potassium tellurite in P-3 | HSE | volume 21 Å³ per atom [expt.: volume 20.11 Å³/atom (diffraction)]
Sb1 Sc1 Te3 in Pnma | r2SCAN+rVV10 | lowest optical vibration 22 cm⁻¹ | highest vibration at Γ, with the longitudinal shift 258 cm⁻¹
PbZrO4 in I41/a | r²SCAN | density 8.24 g/cm³ | energy above competing phases 47 meV/atom | cohesive energy 5.62 eV/atom
Ag2 Al1 Ga1 S4 in I-4 | r²SCAN | bulk modulus 69 GPa
(10-11)-oriented Er1 In1 Pd1 surface in P-62m | r²SCAN | surface energy 1.3 J/m²
Ge4 Ni4 Sc3 in Immm | isotropic Eliashberg theory in r2SCAN | superconducting temperature by isotropic Eliashberg theory 0.0 K
(211)-oriented rubidium difluorophosphate surface in Pnma | GGA-PBEsol | surface energy 0.1 J/m²
Ge1 Na2 O4 Zn1 in Pc | HSE | net magnetic moment 0.0 μB per atom